DFT results

ScN in Fm-3m, cubic, uniaxial [111] strain of -1%
functional: PBEsol
density of states within about 0.2 eV of the Fermi level: 0.032 states/eV per atom
energy relative to the unstrained cell: 1.528 meV/atom
uniaxial stress, positive in tension: -4.021 GPa

ZrCo6Ge6 in P6/mmm, hexagonal, biaxially strained by +2% in the (0001) plane
functional: PBE
volume: 13.7 Å³ per atom
measured: unstrained ZrCo6Ge6 (P6/mmm): volume 13.32 Å³/atom (diffraction)

ordered GeS0.25Te0.75 in Pm, monoclinic, uniaxial [001] strain of -1%
functional: rev-vdW-DF2
longest distance from S to its first shell of neighbours: 2.584 Å
mean transverse strain: 0.043 %

WMoS4 in Pmma
functional: PBE+D3(BJ)
calculated band gap: 0.76 eV
measured: WMoS4 (alloy, P63/mmc): band gap 1.4 eV (photoluminescence at ambient conditions)

Ga4SiO8 in C2/m, monoclinic, under 1.5 GPa pressure
functional: r²SCAN
remark: doubtful
hole mass (harmonic mean over directions): 4.377 m_e

ordered AlSe0.5S0.5 in P-6m2, hexagonal
functional: r²SCAN+D3(BJ)
remark: doubtful: it includes the strain energy of another functional's geometry
formation energy: -0.93 eV per atom

ordered ZnS0.5Se0.5 in P3m1, trigonal, biaxially strained by -1% in the (0001) plane
functional: PBE
strain normal to the (0001) plane: 0.597 %

AgLaTiO4 in I4mm
functional: GW (G₀W₀@PBEsol)
calculated band gap: 3.15 eV

ordered Ga0.25Al0.75N in P-43m, cubic
functional: GW (G₀W₀@PBEsol)
calculated band gap: 4.77 eV
measured: Ga0.25Al0.75N (alloy, wurtzite, P63mc): band gap 5.25 eV (film, 300 K, deep-UV photoluminescence)

Y2AlGaN4 in R3m, rhombohedral, constrained to the Y2ScGaN4 lattice
functional: HSE06
calculated band gap: 1.69 eV

B2 YZn in Pm-3m, cubic
functional: RPBE
Drude plasma energy (mean over directions): 4.121 eV
resistivity times mean free path, ρλ (mean over directions): 11.82 10⁻¹⁶ Ω m²

InGaS2 in P-6m2
functional: SevenNet-l3i5 (machine-learned potential)
remark: doubtful: it includes the strain energy of another functional's geometry
formation energy: -0.55 eV per atom

ordered W0.5Mo0.5Te2, two-dimensional crystal, isotropic in-plane strain of -1.2%
functional: PBE
electron affinity: 3.60 eV

FePt in Pm-3m, cubic
functional: PBE
remark: not the ground state
density of states within about 0.2 eV of the Fermi level: 1.336 states/eV per atom
spin polarisation near the Fermi level: -81.27 %
largest spin moment on one atom: 3.020 μB
measured: FePt (chemically ordered): ordered moment 2.8 μB (for Fe, neutron diffraction)

LaMnPd in Imma, orthorhombic, constrained to the LaMnCo lattice
functional: PBE
density of states within about 0.2 eV of the Fermi level: 0.920 states/eV per atom
spin polarisation near the Fermi level: -43.48 %
largest spin moment on one atom: 2.856 μB

BaSrSb4O12 in P2/m, monoclinic, uniaxial [100] strain of +1.5%
functional: MACE-MPA-0 (machine-learned potential)
volume: 15.8 Å³ per atom